Calculated properties

We ran DFT (PBEsol) on Hf2GeAs3 (P-4m2) and found that its intrinsic coherence length ξ_0 is 614 nm, its electron–phonon coupling constant times mean square phonon energy is 159 meV², its superconducting gap variation over the Fermi surface is 59 %, its defect-free London length λ_L is 58 nm and its Allen–Dynes logarithmic average frequency is 15.2 meV.
We ran hybrid DFT (HSE06) on CaI2·2H2O (C2/m) and found that its computed minimum direct band gap is 5.19 eV.
When ilmenite-type TiSnO3 is calculated with r²SCAN+rVV10, calibrated, the isomer shift δ(¹¹⁹Sn) is 2.88 mm/s.
When aluminum orthoniobate (P2/c) is calculated with r²SCAN, of the electrons alone, at long wavelengths, the optical refractive index is 2.153 and the double refraction is 0.189.
We ran DFT-LDA on Li2AuSb (F-43m) (compare: mixture) and found that its volume V calculated within the local density approximation (LDA) is 16.62 A^3/atom and its E_form calculated within the LDA is -0.587 eV per atom. In the lab, it shows a volume of 16.71 Å³/atom (diffraction).
When AsTeI (P21/m) (gap: HSE06, wavelength: 589, thickness: 500) is calculated with r²SCAN+D4 with independent particles and HSE06's gap, at long wavelengths, the n(0) (IPA) is 3.69 and the long-wavelength birefringence in the independent-particle approximation is 0.592.
When CaCd2As2 (P-3m1) is calculated with DD-RSH-CAM with spin-orbit coupling, the computed energy by which the lowest direct gap exceeds the band gap with the DD-RSH-CAM functional is 0.00 eV.
When Cs2SbP (P212121) is calculated with r²SCAN+rVV10, the volume is 39.6 A^3/atom.
We ran DFT (PBEsol) on Pd4AgInSi (P4/mmm) and found that its phonon contribution to the resistivity at room temperature along the best-conducting axis is 6.38 μΩ-cm, its electrical resistivity anisotropy ratio (max/min) is 1.82, its electron-phonon resistivity at 77 K in the Ziman approximation is 1.57 μΩ-cm, its temperature coefficient of resistivity (TCR) due to electron-phonon scattering at room temperature is 0.36 % per K, its Drude relaxation time at room temperature is 29.1 fs and its plasma frequency (PBEsol) is 4.29 eV.
When BaSr2Br5Cl (Pm) is calculated with DFT (r2SCAN), the E_form is -2.53 eV per atom.
When Au4Sn5 (I4/m) is calculated with DFT (PBEsol), the mass density is 10.32 g/cm^3 and the N(E_F) is 0.44 per eV per atom.
We ran r²SCAN+rVV10 on PbSn(OH)4 (C2) and found that its magnetic moment per atom is 0.00 Bohr magnetons per atom.